Simulation summary

alpha-tin monosulfide (Pnma, #62), pressure: 3 GPa; HSE06; computed band gap 0.94 eV [expt.: SnS (orthorhombic, Pnma) at ambient pressure: band gap 1.1 eV (approximate)]
trigonal GaAl₂N₃ (P3̄m1, #164), shear strain of +3.6% between the [0001] and [11̄00] directions; DD-r2SCANH; computed band gap 4.56 eV [expt.: GaAl2N3 (alloy, P63mc): band gap 4.87 eV (film, optical transmittance and reflectance)]
MnNiO2 (Cmmm), at 12 GPa; PBEsol+DMFT; computed band gap 3.37 eV
tetragonal Cu₂ZnI₄ (I4̄2m, #121), +2% uniaxial strain parallel to [100]; evGW@r2SCAN; computed band gap 3.48 eV [expt.: Cu2ZnI4 (I-42m): band gap 3.1 eV (film, optical absorption)]
In (I4/mmm), -1.5% biaxial strain in the (100) plane; HSE06; computed band gap 0.00 eV [expt.: unstrained In (I4/mmm): band gap 0 eV (a metal, no gap)]
α-beryllium oxide; HSE06; computed band gap 9.53 eV [expt.: band gap 10.6 eV]
orthorhombic tin telluride (Pnma, #62), (100) biaxial strain, ε = -1%; MGGAC; computed band gap 0.36 eV [expt.: unstrained SnTe (phase not stated): band gap 0.3 eV (4 K, approximate)]
cubic Ca₃AlO (Pm3̄m, #221), under uniaxial strain of +1% in the [110] direction, other dimensions fixed; HSE06; computed band gap 0.00 eV
trigonal InGa₂Al₃P₆ (P3m1, #156); HSE06; computed band gap 1.98 eV
orthorhombic Ni₅Al (Cmmm, #65), under uniaxial strain of -4.5% in the [001] direction, other dimensions fixed; MS-B86bl; computed band gap 0.00 eV
monoclinic SnPb₃STe₂Se (Pm, #6); PBEsol; computed band gap 0.21 eV
hexagonal FeCo₄Mn (P6/mmm, #191), +2.4% uniaxial strain parallel to [0001]; LDA (remark: doubtful); computed band gap 0.00 eV
trigonal CaZn₂As₂ (P3̄m1, #164); WC; computed band gap 0.42 eV
Sr2HgI4 (R-3m); LDA; computed band gap 3.16 eV
monoclinic ordered Ta₀.₅Nb₀.₅W (Pm, #6), in the TaW₂Mo lattice; MS-B86bl; computed band gap 0.00 eV
orthorhombic VTaP₂ (Pmc2₁, #26); N12; computed band gap 0.00 eV
Al2CO (I-42d); DSH; computed band gap 3.39 eV
Hg4SeS2Te (Pm); r2SCAN; computed band gap 0.00 eV
Pt2Mo-type MoNi₂; HSE06; computed band gap 0.00 eV
tetragonal zirconia; PBEsol; computed band gap 4.00 eV [expt.: band gap 5.8 eV (tetragonal)]
rhombohedral RaSrBr₄ (R3̄m, #166), +3% equibiaxial strain in (0001), other strain components zero; M08-SO; computed band gap 6.18 eV
B2 YZn; PBEsol; computed band gap 0.00 eV [expt.: band gap 0 eV (a metal, no gap)]
hexagonal FeGa₂Si (P6₃/mmc, #194), (0001) biaxial strain, ε = -2.4%; HISS; computed band gap 0.00 eV
tetragonal HgAg₂SiTe₄ (I4̄2m, #121); PBEsol0; computed band gap 1.18 eV